r2SCAN run on Ag3Tl3TeSe5 (Cm) finished: volume = 24.2 Å³/atom
SCAN run on HfCuGaAl (Pmmm) finished: density of states within about 0.2 eV of the Fermi level = 0.317 states/eV per atom, mean Fermi velocity = 6.764 10⁵ m/s
PBEsol run on YIn2ScO6 (P1, triclinic) finished: bulk modulus = 157 GPa
r2SCAN run on InSnSb2 (R-3m) finished: lowest optical phonon at the zone centre (negative if imaginary) = 84.34 cm⁻¹
TASK run on Y2Ag2TeSe3 (Cm) finished: calculated band gap = 1.66 eV
PBEsol run on ZrAuCuAl (F-43m, cubic), using the ZrNiCuAl cell parameters finished: lowest optical phonon at the zone centre (negative if imaginary) = 140.9 cm⁻¹
PBEsol run on Cs2CaI2Cl2 (I4/mmm, tetragonal) finished: mean electronic relative permittivity = 2.818, long-wavelength refractive index (mean over directions) = 1.679, birefringence (extraordinary less ordinary index) = -0.061
HISS run on Ti6In2O (P-3m1, trigonal) (remark: doubtful: the cell is unstable against strain in DFT) finished: bulk modulus = 143 GPa
SevenNet-l3i5 (machine-learned potential) run on ordered AgAl0.5Ga0.5S2 (I-4, tetragonal) finished: transverse speed of sound in a polycrystal = 2.070 km/s, elastic Debye temperature = 248.1 K
MACE-MPA-0 (machine-learned potential) run on Sc2TiAlN (P4/mmm, tetragonal) (remark: without LO-TO splitting) finished: top optical phonon = 432 cm-1
PBEsol run on Li2Ca2SbBi (P-6m2, hexagonal) finished: shear modulus (Hill average) = 29.52 GPa, Young's modulus (Hill average) = 69.82 GPa, elastic constant C11 = 88.61 GPa, elastic constant C12 = 19.03 GPa, elastic constant C13 = 20.87 GPa, elastic constant C33 = 45.81 GPa
PBEsol run on NaLuTe2 (R-3m, rhombohedral) finished: long-wavelength refractive index (mean over directions) = 2.804, birefringence (extraordinary less ordinary index) = -0.483
rev-vdW-DF2 run on alpha-PbO2-type GeO2 finished: volume = 9.6 Å³/atom; vs experiment: GeO2 (P42/mnm): volume 9.22 Å³/atom (diffraction)
vdW-DF run on HfPtSe3Te (P3m1, trigonal) finished: volume = 27.7 Å³/atom
PET-OMat-S (machine-learned potential) run on Ru4SnN2O (P-6m2, hexagonal) finished: lowest optical phonon at the zone centre (negative if imaginary) = -112.7 cm⁻¹
PBEsol run on Hf2Ti2CN3 (Pmmm) finished: bulk modulus = 276 GPa